PBEsol gives rhombohedral perovskite LaAlO3 (at 12 GPa) a cell length a of 5.254 Å, a unit-cell edge length c of 12.82 Å, a mass density of 6.951 g/cm³, a mean NN distance of 1.985 Å, a minimum first-shell distance around Al of 1.861 Å and a longest Al bond length in the first coordination shell of 1.861 Å. When LaAlO3 (pseudocubic perovskite, R-3c) at ambient pressure is measured, the density is 6.51 g/cm³ (single crystal, 298 K). When LaAlO3 (rhombohedral perovskite, R-3c) at ambient pressure is measured, a = 5.366, c = 13.109 Å (single crystal, 300 K, hexagonal setting, single-crystal XRD).
PBE gives PbCdSeTe (No. 160) (-0.5% biaxial strain in the (0001) plane) a cell length a of 4.331 Å, a unit-cell edge length c of 21.36 Å, a mass density of 7.553 g/cm³, a mean NN distance of 2.994 Å, a minimum first-shell distance around Se of 2.906 Å and a longest Se bond length in the first coordination shell of 3.115 Å.